First-principles data

Q: What does PET-OMAD-S (machine-learned potential) give for cubic Rb2Se?
A: The longitudinal speed of sound in a polycrystal is 2.509 km/s, the transverse speed of sound in a polycrystal is 1.204 km/s and the elastic Debye temperature is 116.1 K.

Q: What does PBEsol give for MgZnO2 (space group No. 123) (+1.5% shear deformation between [001] and [100])?
A: The longitudinal speed of sound in a polycrystal is 7.547 km/s, the transverse speed of sound in a polycrystal is 4.258 km/s and the elastic Debye temperature is 664.9 K.

Q: What does PBEsol give for NiRu2Ga3 (space group No. 164)?
A: The longitudinal speed of sound in a polycrystal is 5.723 km/s, the transverse speed of sound in a polycrystal is 2.975 km/s and the elastic Debye temperature is 422.7 K.

Task: estimate the GFN1-xTB (tight binding) result for rock-salt AgBr.
Answer: longitudinal speed of sound in a polycrystal 3.341 km/s, transverse speed of sound in a polycrystal 1.322 km/s and elastic Debye temperature 152.2 K
In experiments on it, the longitudinal speed of sound is 2.9 km/s and the Debye temperature is 137 K (NaCl type, from elastic constants).

Task: estimate the PBEsol result for rock-salt LiCl (space group No. 225).
Answer: longitudinal speed of sound in a polycrystal 5.563 km/s, transverse speed of sound in a polycrystal 3.316 km/s and elastic Debye temperature 431.8 K
Measurements on it find a longitudinal speed of sound of 5.26 km/s (298 K), a transverse speed of sound of 3.108 km/s (rock salt, 300 K, Hill average of single-crystal constants, ultrasonic pulse) and a Debye temperature of 429 K (from elastic constants, ultrasonic elastic constants at low temperature).

Q: What does SevenNet-l3i5 (machine-learned potential) give for Pd (space group Fm-3m)?
A: The longitudinal speed of sound in a polycrystal is 4.554 km/s, the transverse speed of sound in a polycrystal is 2.156 km/s and the elastic Debye temperature is 289.9 K.
In experiments on it, the longitudinal speed of sound is 4.64 km/s (cubic, 0 K), the transverse speed of sound is 1900 m/s, or 1.9 km/s (fcc) and the Debye temperature is 275 K (fcc, calorimetric, approximate).

Q: What does PET-OMAD-S (machine-learned potential) give for Ga4PN3 (space group No. 215)?
A: The longitudinal speed of sound in a polycrystal is 6.698 km/s, the transverse speed of sound in a polycrystal is 3.781 km/s and the elastic Debye temperature is 528.0 K.

Task: estimate the PET-OMAD-S (machine-learned potential) result for Nb (space group No. 229).
Answer: longitudinal speed of sound in a polycrystal 4.486 km/s, transverse speed of sound in a polycrystal 1.589 km/s and elastic Debye temperature 206.8 K
Measurements on it find a longitudinal speed of sound of 5.06 km/s, a transverse speed of sound of 2.076 km/s (298 K, quasi-isotropic) and a Debye temperature of 277 K (low-temperature limit).

Task: estimate the PBEsol result for zinc-blende AlAs (space group F-43m) (-0.5% uniaxial strain along [111]).
Answer: longitudinal speed of sound in a polycrystal 5.824 km/s, transverse speed of sound in a polycrystal 3.272 km/s and elastic Debye temperature 382.5 K
Measurements on unstrained AlAs (F-43m) find a longitudinal speed of sound of 5.7 km/s (approximate, derived from GaAs/AlAs superlattice line frequencies with elastic model, along growth axis, Raman folded acoustic phonons). Measurements on unstrained AlAs (sphalerite, F-43m) find a Debye temperature of 400 K.

Task: estimate the PBEsol result for Mg4AgAu3Sb4 (space group No. 215).
Answer: longitudinal speed of sound in a polycrystal 3.706 km/s, transverse speed of sound in a polycrystal 1.763 km/s and elastic Debye temperature 209.3 K

Task: estimate the PBEsol result for Ca3CdHg2 (space group No. 164).
Answer: longitudinal speed of sound in a polycrystal 3.249 km/s, transverse speed of sound in a polycrystal 1.854 km/s and elastic Debye temperature 207.0 K

Task: estimate the MACE-MPA-0+D3(BJ) (machine-learned potential) result for rock-salt MgS (space group Fm-3m).
Answer: longitudinal speed of sound in a polycrystal 7.816 km/s, transverse speed of sound in a polycrystal 4.695 km/s and elastic Debye temperature 601.4 K

Q: What does PBEsol give for InBN2 (space group P-4m2) (+1% biaxial strain in the (110) plane)?
A: The longitudinal speed of sound in a polycrystal is 7.527 km/s, the transverse speed of sound in a polycrystal is 4.216 km/s and the elastic Debye temperature is 649.2 K.

Task: estimate the PBEsol result for ZrTi3C4 (space group No. 221).
Answer: longitudinal speed of sound in a polycrystal 9.461 km/s, transverse speed of sound in a polycrystal 5.722 km/s and elastic Debye temperature 854.7 K

Task: estimate the PBEsol result for B3PAsSb (space group No. 44).
Answer: longitudinal speed of sound in a polycrystal 7.564 km/s, transverse speed of sound in a polycrystal 4.789 km/s and elastic Debye temperature 647.3 K

Task: estimate the PBEsol result for Al2NP (space group No. 26).
Answer: longitudinal speed of sound in a polycrystal 8.738 km/s, transverse speed of sound in a polycrystal 4.782 km/s and elastic Debye temperature 647.8 K